Computed values

Calculations on a (001)-oriented surface of Sr2SiO4 (strontium orthosilicate) (space group Fddd, No. 70) (film thickness 12.9 Å) with r2SCAN+D4 (remark: doubtful: it includes the strain energy of another functional's geometry) yield a surface energy of 0.89 J/m².

Calculations on a (100)-oriented surface of Pd3Au2AgSn6 (space group C2/m, No. 12) (film thickness 19.8 Å) with DFT (PBEsol) yield a work function of 4.39 eV.

With r2SCAN-L, we obtain for a (110)-oriented surface of HfIrCuAl (space group F-43m, No. 216) (film thickness 4.4 Å) a density of states within about 0.2 eV of the Fermi level of 0.964 states/eV per atom.

Calculations on Sr2Pd (space group I4/mcm, No. 140) with HSE06 hybrid DFT yield a density of states within about 0.2 eV of the Fermi level of 0.424 states/eV per atom.

With DFT (PBEsol), we obtain for a (100)-oriented surface of GaAl2PSb2 (space group Imm2, No. 44) (film thickness 10.5 Å) a surface energy of 0.63 J/m².

Calculations on a (10-10)-oriented surface of CoPt2 (space group P-62m, No. 189) (film thickness 12.6 Å) with DFT (PBEsol) yield a density of states within about 0.2 eV of the Fermi level of 1.181 states/eV per atom, a spin polarisation near the Fermi level of -59.91 % and a largest spin moment on one atom of 2.077 μB.

With r2SCAN meta-GGA, we obtain for the (11-20) surface of MgCd3SeTe3 (space group P3m1) (11.3 Å film) an ionization potential of 5.75 eV.

With optB86b-vdW, we obtain for Ge(Al) (site 1 of 6) in ordered Ta0.25Nb0.75Al3 (space group P2/m, No. 10) (1 out of 24) (remark: doubtful: it includes the strain energy of another functional's geometry) a substitution energy of 0.59 eV.

With rVV10, we obtain for a neutral Te-on-Mo antisite (3-fold site) in Mo3VS4Te4 (space group Imm2) (24-atom cell) a density of states within about 0.4 eV of the Fermi level of 0.535 states/eV per atom.

With r2SCAN meta-GGA, we obtain for neutral S(Se) in Ag2HgGeS2Se2 (space group C2, No. 5) (32-atom simulation cell, with respect to the elemental phases) a formation energy of -0.08 eV.

With TASK, we obtain for a (110)-oriented surface of ordered Mg0.5Hg0.5Se (space group I-42d, No. 122) (film thickness 6.4 Å) an ionization potential of 5.94 eV.

Calculations on a neutral Ba vacancy in Ba2Bi2Se5 (space group P-3m1) (36-atom cell) with LC-ωPBE yield a calculated gap between filled and empty levels of 2.955 eV.

Calculations on As(Ge) in BaPd3Ge (space group Imma, No. 74) (1 out of 6) with rev-vdW-DF2 yield a density of states within about 0.4 eV of the Fermi level of 0.413 states/eV per atom.

With r2SCAN meta-GGA, we obtain for Zr4AuAg (space group P4/mmm, No. 123) a lattice constant a of 3.274 Å, a lattice constant c of 11.87 Å, a density of 8.739 g/cm³, a mean distance to the nearest neighbour of 3.006 Å and a mean distance from Zr to its 12 nearest neighbours of 3.136 Å.

Calculations on Ba2Ag2Zn4GaPb (space group C2, No. 5) with r2SCAN meta-GGA yield a density of 7.127 g/cm³, a mean distance to the nearest neighbour of 2.812 Å, a lattice constant a of 6.721 Å, a lattice constant b of 10.54 Å, a lattice constant c of 6.770 Å and a β of the conventional cell of 90.56 °.

Calculations on the (010) surface of GdNbO4 (space group P2/c) (10.9 Å film) with HSE03 yield a calculated band gap of 4.45 eV. Experimentally, GdNbO4 (C2/c) has an optical gap of 4.93 eV (from a fit that allows for excitons, at an unstated temperature, by diffuse reflectance, on a powder).